Simulation summary

ordered In0.5Ga0.5Sb in Cm, ordered variant in R3m by PBEsol => volume 31.6 Å³/atom
magnesium zirconate in Pnma by PBEsol => volume 11.4 Å³/atom
NaV2O5 in Cmcm by r²SCAN => volume 14.0 Å³/atom [experiment: NaV2O5 (Pmmn): volume = 12.25 Å³/atom (295 K, diffraction)]
ordered GeS0.5Te0.5 in Pm by PBEsol => volume 24.0 Å³/atom
Fe2GaB2 in Cmmm by PBE => volume 9.4 Å³/atom
ordered InCl0.5Br0.5 in R-3m by MS2 => volume 33.6 Å³/atom
ordered Mg0.5Zn0.5O in C2 by rigid-ion Morse (force field) => volume 9.3 Å³/atom
Hf2Au in I4/mmm, +0.75% biaxial strain in the (001) plane by PBEsol => volume 19.9 Å³/atom [experiment: unstrained Hf2Au (I4/mmm): volume = 20.19 Å³/atom (diffraction)]
beta-quartz germania by vdW-DF-cx => volume 16.6 Å³/atom [experiment: GeO2 (P42/mnm): volume = 9.21 Å³/atom (diffraction)]
PtNi3Al4 in P4/mmm by MACE-MPA-0 (machine-learned potential) => volume 12.6 Å³/atom
Ca4PdO6 in R-3c, -1.2% biaxial strain in the (0001) plane by PET-MAD-S 1.6 (machine-learned potential) => volume 12.4 Å³/atom
rock-salt strontium telluride in Fm-3m, +1% strain applied along the [111] axis by PBEsol => volume 36.2 Å³/atom
MgZn2O3 in C2221 by PBE => volume 12.3 Å³/atom
LaYAl2O6 in R32, +2% strain applied along the [0001] axis by PBE => volume 11.0 Å³/atom
ZnCo2S4 in Fd-3m, +1.2% biaxial strain in the (110) plane by PET-OMAD-S (machine-learned potential) => volume 15.4 Å³/atom
LaCo3NiB in P6/mmm by PBE => volume 12.9 Å³/atom
PbGe in P63mc, +1.5% biaxial strain in the (11-20) plane by LDA => volume 29.8 Å³/atom
ordered Zr0.25Ti0.75N in C2/m, -1.5% strain applied along the [001] axis by PBE => volume 10.2 Å³/atom
alpha-cristobalite-like CO2 in P41212 by PBEsol => volume 7.6 Å³/atom [experiment: CO2 (Pa-3): volume = 14.82 Å³/atom (150 K, diffraction)]
ferroelectric orthorhombic zirconium dioxide, (001)-plane biaxial strain: -3% by PBEsol => volume 10.8 Å³/atom [experiment: unstrained ZrO2 (Pca21): volume = 11.28 Å³/atom (diffraction)]
ordered Sc0.5Ga0.5N in P3m1 by PET-MAD-S 1.6 (machine-learned potential) => volume 10.3 Å³/atom
ordered Hg0.5Zn0.5Se in P3m1 by r²SCAN => volume 26.0 Å³/atom
FeCoPdCu in Pmmm, (001)-plane biaxial strain: -3% by EAM (force field) => volume 12.3 Å³/atom
Na2Li6MnO6 in P63cm by PBE+U => volume 11.0 Å³/atom